Simulation summary

| formula | space group | system | theory | remark | result | lab value |
|---|---|---|---|---|---|---|
| monoclinic ordered Cs₀.₅K₀.₅AgO₂ | C2, monoclinic | (001) biaxial strain, ε = -2% | B3PW91 | - | calculated lowest direct bandgap 3.357 eV | - |
| trigonal NaScSSe | P3m1, trigonal | - | HSE06 | - | calculated band gap 2.76 eV | - |
| hexagonal barium rhodium boride BaRh₃B₂ | P6/mmm, hexagonal | (0001) biaxial strain, ε_∥ = +2%, ε_⊥ = 0 | SevenNet-0 (machine-learned potential) | - | strain energy 10.84 meV/atom; direction-averaged in-plane stress σ_ip (positive for tension) 5.663 GPa | - |
| hexagonal sodium gold telluride NaAuTe | P6₃mc, hexagonal | - | PBEsol | - | incompressibility 30 GPa | - |
| MgTiGa2 | P4/mmm | - | MACE-MPA-0 (machine-learned potential) | without LO-TO splitting | ω_max(Γ) 287 cm^-1 | - |
| monoclinic AgGaP₂Se₄S₂ | C2, monoclinic | - | optB88-vdW | - | arithmetic mean of the Voigt and Reuss shear moduli 13.72 GPa; Hill Young's modulus E_H 35.60 GPa; largest normal-mode wavenumber at the simulation cell's Brillouin-zone center 500.1 cm^-1; Hill-averaged Poisson ratio 0.297 | - |
| orthorhombic CaZr₂Ir₂ intermetallic | Fmmm, orthorhombic | - | AM05 | - | density of states N(E) averaged over approximately E_F ± 0.4 eV 0.658 states/eV per atom | - |
| tetragonal ordered In₀.₅Ga₀.₅N | P4̄m2, tetragonal | - | HSE06 | - | calculated lowest direct bandgap 1.380 eV | In0.5Ga0.5N (alloy, wurtzite, P63mc): band gap 1.75 eV (film, 295 K, optical absorption) |
| Ag2ZnSiS2Se2 | Fmm2 | - | PBEsol | - | effective mass of electrons 0.13 mₑ | - |
| tetragonal strontium manganese cobalt phosphide SrMnCoP₂ | I4̄m2, tetragonal | - | r2SCAN | - | lowest Γ-point phonon frequency excluding acoustic modes (imaginary reported as negative) 116.5 cm^-1 | - |
| rhombohedral Ca₂Co₃Au intermetallic | R3̄m, rhombohedral | (101̄0) biaxial strain, ε = -2% | r2SCAN+rVV10 | - | total magnetic moment per atom 0.65 μ_B/atom | - |
| rhombohedral potassium beryllium phosphide K₄BeP₂ | R3̄m, rhombohedral | - | PBEsol | - | volume per atom 31.3 Å³/atom | volume 32.36 Å³/atom (diffraction) |
| monoclinic ordered Ga₀.₇₅Al₀.₂₅Sb₀.₇₅As₀.₂₅ | Pm, monoclinic | - | TM | doubtful: it includes the strain energy of another functional's geometry | formation energy per atom -0.11 eV per atom | - |
| orthorhombic barium disilicide | Pnma, orthorhombic | (010) biaxial strain, ε = +1.6% | PBEsol0 | - | calculated lowest direct bandgap 2.157 eV | BaSi2 (Pnma): smallest direct gap 1.39 eV (film, 500 nm, 295 K, direct absorption edge from photocurrent spectrum) |
| tetragonal ordered Sn₀.₁Ge₀.₃Si₀.₆ | I4̄m2, tetragonal | - | HSE06 | - | volume per atom 22.2 Å³/atom | - |
| HfSc3Ta4Ga4 | I4mm | - | r2SCAN | doubtful | mixing energy relative to ScTaGa and HfTaGa in the P4/nmm structure 10.71 meV/atom | - |
| 1T-PtS2 | P-3m1 | -3% biaxial strain in the (10-10) plane | HSE06+D3 | without LO-TO splitting | ω_max(Γ) 359 cm^-1 | PtS2 (P-3m1): highest zone-centre phonon 343 cm⁻¹ (film, Raman) |
| CdSiF6 | R-3 | - | PBEsol | - | lowest Γ-point phonon frequency excluding acoustic modes (imaginary reported as negative) 106.6 cm^-1; average high-frequency dielectric constant 2.205; direction-averaged n(0) 1.485; signed birefringence (n_ε − n_ω) 0.008 | - |
| orthorhombic ordered LaBr₂I₀.₅Cl₀.₅ | Amm2, orthorhombic | P = 4 GPa | r2SCAN | - | unit-cell parameter a 9.121 Å; b lattice parameter 4.255 Å; lattice parameter c 11.81 Å; mass density 5.503 g cm⁻³; mean nearest-neighbour (NN) spacing 2.998 Å; shortest Cl nearest-neighbour distance 2.851 Å | - |
| ScInAl2N4 | C2/m | - | PBEsol | doubtful | hole eff. mass (directional harmonic avg.) 0.529 mₑ | - |
| monoclinic hafnium tritelluride | P2₁/m, monoclinic | - | HSE06+D3(BJ) | - | volume per atom 26.8 Å³/atom | - |
| Ge4RuP4 | P1 | -3% biaxial strain in the (001) plane | DD-r2SCANH | - | calculated band gap 1.68 eV | - |
| rhombohedral Hf₂CrMn₃ intermetallic | R3̄m, rhombohedral | ε_[11̄00] = -0.75%, uniaxial | r2SCAN+rVV10 | doubtful | total magnetic moment per atom 0.58 μ_B/atom | - |
| cubic cesium strontium osmium oxide Cs₂SrOsO₆ | Fm3̄m, cubic | - | HSEsol | - | calculated band gap 2.36 eV | - |
| FrRb2TaO4 | I-42m | on the lattice of FrK2TaO4 | HSE06 | - | mean nearest-neighbour (NN) spacing 2.227 Å; average nearest-neighbor distance at the 4-coordinate Rb site 2.664 Å | - |
| rhombohedral SrNiAgZn intermetallic | R3m, rhombohedral | - | PBEsol | - | formation energy per atom -0.14 eV per atom | - |
| MoAl2 | P2/m | - | PET-MAD-S 1.6 (machine-learned potential) | without LO-TO splitting | ω_max(Γ) 366 cm^-1 | - |
| cubic Li₆NO₅I | F4̄3m, cubic | - | r2SCAN+D3(BJ)-ATM | - | ε_s 7.7 | - |
| Ti3Co2Ir3 | P-62m | - | r2SCAN | without LO-TO splitting | ω_max(Γ) 286 cm^-1 | - |
| monoclinic Rh₃AgGa₂ intermetallic | P2/m, monoclinic | - | r2SCAN+SOC | - | volume per atom 14.2 Å³/atom | - |
| tetragonal ordered Zn₀.₂₅Cd₀.₇₅S | I4̄2m, tetragonal | - | SCAN | doubtful: it includes the strain energy of another functional's geometry | formation energy per atom -0.84 eV per atom | - |
| Mg3ZnSi2O8 | P-3m1 | - | rev-vdW-DF2 | - | formation energy per atom -2.74 eV per atom | - |